## monoclinic ordered Ga0.25Al0.75N in C2/m, monoclinic
TASK results
calculated band gap: 4.99 eV
experimental value: Ga0.25Al0.75N (alloy, wurtzite, P63mc): band gap = 5.25 eV (film, 300 K, deep-UV photoluminescence)

## tetragonal BaMnAl6 in P4/mmm, tetragonal
PBEsol results
calculated band gap: 0.00 eV

## trigonal NiPt3O8 in P-3m1, trigonal, +1.5% biaxial strain parallel to (0001)
HSE06 results
calculated band gap: 1.94 eV

## tetragonal Ni3Cu5 in P4mm, tetragonal, uniaxially strained by -1% along [110]
r2SCAN results
calculated band gap: 0.00 eV

## monoclinic FeSe4 in C2/m, monoclinic, lattice parameters set to RuSe4 values
optB86b-vdW results
calculated band gap: 0.00 eV

## monoclinic ZrSn3S4Te4 in C2, monoclinic
HSE06 results
calculated band gap: 0.00 eV

## CoNi in P4/nmm
r2SCAN results
calculated band gap: 0.00 eV

## triclinic C20H16Br2 in P-1, triclinic, +1.5% biaxial strain parallel to (001)
PBEsol+D3(BJ) results
calculated band gap: 3.30 eV

## orthorhombic Rh3NiAl6 in Amm2, orthorhombic, at a pressure of 4 GPa
vdW-DF-C09 results
calculated band gap: 0.00 eV

## hexagonal InB5N4P2 in P-6m2, hexagonal
HSE06 results
calculated band gap: 0.00 eV

## monoclinic Cu2In3Bi2 in C2/m, monoclinic, lattice parameters set to Cu2In3Sn2 values
HSE06 results
calculated band gap: 0.00 eV

## rhombohedral Ga3Al4P6As in R3m, rhombohedral, +2.4% biaxial strain parallel to (0001)
PBEsol results
calculated band gap: 1.18 eV

## orthorhombic ordered Sr0.5Ca0.5PbS2 in Imma, orthorhombic
HSE06 results
calculated band gap: 2.84 eV

## monoclinic Hf2W3Ni in C2, monoclinic, at a pressure of 8 GPa
HSE06 results
calculated band gap: 0.00 eV

## tetragonal Cu6MgGe in P4/mmm, tetragonal
HSE06 results
remark: doubtful: it relaxed to a cell whose proportions differ from the given one's by over 8%
calculated band gap: 0.00 eV

## RuCo2NiIrAl5 in Amm2
HSE06 results
calculated band gap: 0.00 eV